DFT results

formula & space group & system & theory & remark & result & lab value \\
\hline
Ba$_{3}$SbBr$_{3}$ & Pm$\bar{3}$m & - & r2SCAN+rVV10 & - & mass per unit volume 4.19 g/cm³; E$_{hull}$ (compound itself excluded from the hull) 69 meV atom⁻¹; cohesion energy 4.06 eV per atom & - \\
Li$_{5}$Tl$_{2}$Sb & I4/mmm & - & r2SCAN & - & formation enthalpy -0.40 eV per atom & - \\
Sc$_{3}$CSb & Pm$\bar{3}$m & - & r2SCAN, for the best-conducting or the mean polarisation & above a zero of ε1 at 0.74 eV that is too damped to count & lowest plasmon resonance energy (max-conductivity or avg. polarization) 15.65 eV & - \\
langasite-type Ba$_{3}$Ga$_{2}$Ge$_{4}$O$_{14}$ & - & - & r2SCAN & - & piezoelectric d coefficient for hydrostatic loading 0.0 pC/N; maximum shear-mode piezoelectric charge coefficient 8.4 pC/N; highest piezoelectric coupling k² for thickness-shear vibration 3.2 % & - \\
Rb(AsF$_{3}$)(BF$_{4}$) & P$\bar{1}$ & - & r2SCAN & - & average volume per atom 15.5 Å3/atom & - \\
Sr$_{2}$ZrTeO$_{6}$ & R$\bar{3}$ & - & r2SCAN & - & computed Kane energy parameter of the lowest vertical band-to-band transition 1.74 eV & - \\
Ba$_{2}$HfTiO$_{6}$ & Amm2 & - & HSE06 & - & computed lowest direct bandgap 4.71 eV; computed electronic band gap E$_{g}$ with SOC included 4.40 eV & BaHf0.5Ti0.5O3 (alloy, amorphous): optical gap 4.6 eV (film, direct allowed transition fit, spectroscopic ellipsometry) \\
anatase-type zirconium(IV) oxide & - & - & HSE06 & - & computed E$_{gap}$ 5.55 eV & ZrO2 (phase not stated): band gap 5.8 eV (gate oxide) \\
ThMoCN2 & Cc & - & r2SCAN & - & mass per unit volume 9.03 g/cm³; cohesion energy 6.55 eV per atom & - \\
Bi2SnTe2F & P-3m1 & - & a learned potential, harmonic, on a structure that the potential relaxed and DFT didn't & - & MLIP-predicted lowest ω$_{opt}$(Γ) (< 0 if imaginary) -95 1/cm; MLIP highest zone-center phonon frequency without the non-analytical correction 202 1/cm; lowest phonon frequency at cell-doubling wavevectors from a machine-learning potential (negative if imaginary) -122 1/cm; MLIP minimum phonon frequency ω$_{min}$ (negative if imaginary, otherwise 0) -131 1/cm; phonon ω$_{max}$ (MLIP) 204 1/cm & - \\
SnP$_{2}$S$_{6}$ & C2 & - & r2SCAN, of the electrons alone, at long wavelengths & - & n 2.242; birefringence Δn 0.437 & - \\
Ga$_{2}$Te$_{5}$ (digallium pentatelluride) & I4/m & - & r2SCAN+rVV10 & - & mass per unit volume 5.86 g/cm³; E$_{hull}$ (compound itself excluded from the hull) -15 meV atom⁻¹; cohesion energy 2.94 eV per atom & density 5.85 g/cm³ (tetragonal) \\
SrCoSi$_{3}$ & I4mm & - & r2SCAN & - & formation enthalpy -0.35 eV per atom & - \\
Tl$_{5}$S$_{2}$I & I4/mcm & - & r2SCAN & - & effective mass of electrons 0.24 m_0 & - \\
Y$_{2}$Co$_{3}$Si$_{5}$ & C2/c & - & r2SCAN & - & mass per unit volume 5.62 g/cm³; E$_{hull}$ (compound itself excluded from the hull) -11 meV atom⁻¹; cohesion energy 5.29 eV per atom; total DOS at the Fermi energy 0.33 per eV per atom & - \\
Ac2GaRhO6 & R-3 & - & r2SCAN & - & net magnetization 0.00 μB/atom & - \\
Cs$_{2}$Pt (caesium platinide) & P6$_{3}$/mmc & temperature: 300 & PET-OMAD, anharmonic (SCPH) (on a structure that the potential relaxed and DFT didn't) & - & lowest static mode wavenumber in the superlattice at 300 K from SCPH using a machine-learned force field -11 1/cm; static frequency of the softest cell-doubling mode at 300 K (SCPH, machine-learned potential) -10 1/cm; degree of anharmonicity σ at 300 K from SCPH with a machine-learning potential 0.64 & - \\
Rb$_{2}$TiO$_{3}$ (rubidium metatitanate) & I4mm & - & r2SCAN & - & electronic contribution to the dielectric constant 3.55; frequency of the lowest Γ-point optical mode 19 1/cm; highest Γ-point phonon frequency including LO–TO splitting 852 1/cm & - \\
TeO$_{2}$ (tellurium(IV) oxide) & Fdd2 & - & HSE06 & - & computed E$_{gap}$ 4.50 eV & TeO2 (amorphous): optical gap 3.79 eV (UV optical absorption) \\
Fe3Si & Pm-3m & - & PBE & - & formation enthalpy -0.26 eV per atom & Fe3Si (Fm-3m): formation enthalpy -94.1 kJ/mol (298 K) \\
Ba$_{2}$Hg$_{2}$As & R$\bar{3}$m & - & r2SCAN & - & minimum principal-axis plasma energy ħω_p,min 0.82 eV; solar absorptivity of a planar surface 55 %; Q$_{LSP}$ (−ε′/ε″) at 555 nm 0.00; reflectance at 555 nm 47 %; light transmittance τ$_{v}$ of a layer of thickness 10 nm under daylight illumination 32 %; difference in %R between polarizations (λ = 555 nm) 32 points & - \\
Tl$_{2}$Pd$_{5}$Se$_{6}$ & P$\bar{3}$m1 & element: Pd & r2SCAN, with a core hole & - & mean Pd 3d5/2 core-level binding energy from core-hole calculations 336.22 eV; range of Pd 3d5/2 core-level binding energies across sites 1.39 eV & - \\
TlBiO$_{2}$ & Pm & - & r2SCAN & - & mass per unit volume 8.78 g/cm³; E$_{hull}$ (compound itself excluded from the hull) 30 meV atom⁻¹; cohesion energy 3.55 eV per atom & - \\
NiAs-type TiSe & P63/mmc & - & r2SCAN & - & average volume per atom 18.1 Å3/atom & volume 17.06 Å³/atom (diffraction) \\
rhombohedral potassium iodate & R3m & - & r2SCAN & - & average volume per atom 17.9 Å3/atom & KIO3 (P1): volume 17.76 Å³/atom (diffraction) \\
YTiO2N & P63/mmc & - & HSE06 & - & computed E$_{gap}$ 2.09 eV & - \\
BaAc$_{2}$PtO$_{5}$ & P4/mbm & - & r2SCAN & - & mass per unit volume 9.45 g/cm³; E$_{hull}$ (compound itself excluded from the hull) -27 meV atom⁻¹; cohesion energy 6.06 eV per atom & - \\
MoAs2Te2 & P3m1 & - & HSE06 & - & computed lowest direct bandgap 1.49 eV; mass per unit volume 5.73 g/cm³; E$_{hull}$ (compound itself excluded from the hull) 2 meV atom⁻¹ & - \\
NiRhH$_{2}$ & R$\bar{3}$m & - & PBEsol & - & net magnetization 0.00 μB/atom & - \\
NaGa$_{2}$ & P4/nmm & - & PBE & - & net magnetization 0.00 μB/atom & - \\
NaAcTi$_{2}$O$_{6}$ & Amm2 & - & r2SCAN, of the electrons alone & - & n 2.343; birefringence Δn 0.019 & - \\
rhombohedral RbK₃Nb₃SbO₁₂ & R3m, No. 160 & - & HSE06 & - & computed electronic band gap E$_{g}$ with SOC included 3.89 eV & - \\